## tetragonal lanthanum oxychloride [P4/nmm]
rev-vdW-DF2 results
E_form: -3.4 eV per atom
experimental value: formation enthalpy = -1018.8 kJ/mol (tetragonal, 298 K)

## tetragonal LiYF4 (YLF) [I41/a]
revPBE results
remark: the highest polar mode's
zone-center TO phonon frequency: 372 cm-1

## bromargyrite (silver bromide)
HSE06 results
K0: 38 GPa
experimental value: bulk modulus = 40.5 GPa (rock salt, single crystal, 300 K, adiabatic, from single-crystal elastic constants, ultrasonic pulse)

## Rb2In2(Te4O10)(TeO3)2 [P-1]
BLYP results
E_form: -1.2 eV per atom

## orthorhombic K2CuNbS4 [Fddd]
PBE0 results
E_form: -1.2 eV per atom

## rocksalt europium selenide
PBE0 results
remark: of the electrons alone, at long wavelengths
refractive index n: 2.42
birefringence: 0.000
experimental value: refractive index = 2.51 (at 589 nm)

## CuAlTe2 [I-42d]
r²SCAN results
E_coh: 3.43 eV per atom

## α-cobalt(II) iodide [P-3m1]
rev-vdW-DF2 results
mean atomic volume: 27 Å³/atom

## rocksalt lithium bromide [Fm-3m]
r²SCAN0 results
K0: 28 GPa
experimental value: bulk modulus = 23.8 GPa (rocksalt, 293 K)

## spessartine (Mn3Al2Si3O12)
LDA results
unit-cell edge length a: 11.477 angstrom
experimental value: a = 11.63 Å (293 K, diffraction)

## monoclinic Ti3O5(OH)2 (hydrogen trititanate) [C2/m]
PBE results
mean atomic volume: 12 Å³/atom
experimental value: volume = 11.31 Å³/atom (300 K, diffraction)

## Li2ZnGe [F-43m]
HSEsol results
mean atomic volume: 14 Å³/atom
experimental value: volume = 14.28 Å³/atom (diffraction)

## ilmenite-type cobalt titanate
HSE06+D3 results
remark: D3 may have made this false
static dielectric constant ε0: 19
experimental value: static permittivity = 18.96 (powder, 0 K, capacitance at 1 kHz)

## fluorite-type lanthanum dihydride
PBEsol results
unit-cell edge length a: 5.594 angstrom
experimental value: a = 5.667 Å (fluorite, X-ray diffraction)

## berndtite (tin disulfide) [P-3m1]
r²SCAN+D4, under hydrostatic pressure results
K0: 23 GPa
experimental value: bulk modulus = 27.9 GPa

## tetragonal SrMg3SiN4 [I41/a]
revPBE+D3 results
calculated minimum vertical gap between the valence and conduction bands: 3.06 eV